DFT results

- NbTaNa2O6 (P4/mmm, no. 123): MACE-MPA-0 (machine-learned potential) shear modulus (Hill average) 99.61 GPa, Young's modulus (Hill average) 252.8 GPa, energy relative to the P4mm structure 4.51 meV/atom
- Pb4C3Ge (P-4m2, no. 115): DFT (PBE) (remark: doubtful) density of states within about 0.2 eV of the Fermi level 0.169 states/eV per atom
- Ta2O5 (Pmmn), -2% biaxial strain in the (100) plane: DFT (PBE) lattice constant a 3.926 Å, lattice constant b 12.86 Å, lattice constant c 3.827 Å, density 7.593 g/cm³, mean distance to the nearest neighbour 1.936 Å, shortest distance from O to its first shell of neighbours 1.899 Å [experimental value: unstrained Ta2O5 (rhombic): density = 8.2 g/cm³]
- Ge3C (Cm): DFT (PBE) density of states within about 0.2 eV of the Fermi level 0.106 states/eV per atom
- dicalcium silicate (P21/c, no. 14): DFT (PBEsol) theoretical smallest direct gap 4.805 eV
- HfZrBa2O6 (P4/mmm, no. 123): SevenNet-l3i5+D3(BJ) (machine-learned potential) volume 14.9 Å³/atom
- Mg3Al3InSc2O12 (Cm, no. 8): SevenNet-0 (machine-learned potential) volume 11.2 Å³/atom
- Zn3Ge3P4I4 (Imm2, no. 44): DFT (PBEsol) (remark: doubtful: it includes the strain energy of another functional's geometry) formation energy -0.03 eV/atom
- Ga5AsSb4 (I-4m2, no. 119), ε_biax = -1% in the (110) plane: DFT (PBE) energy relative to the unstrained cell 1.600 meV/atom, mean in-plane stress, positive in tension -0.846 GPa
- CuAu-ordered GaInP2: DFT (PBEsol) volume 22.7 Å³/atom
- AgCuPdSn (F-43m), on the lattice of AgCuNiSn: DFT (r2SCAN) density of states within about 0.2 eV of the Fermi level 0.291 states/eV per atom, mean Fermi velocity 11.46 10⁵ m/s
- Sn2Cs2Br3I3 (Pmmm, no. 47), ε_biax = -1.5% in the (001) plane: HSE06@PBE theoretical smallest direct gap 0.698 eV [experimental value: unstrained Sn2Cs2Br3I3 (alloy, Pm-3m): band gap = 1.56 eV (diffuse reflectance)]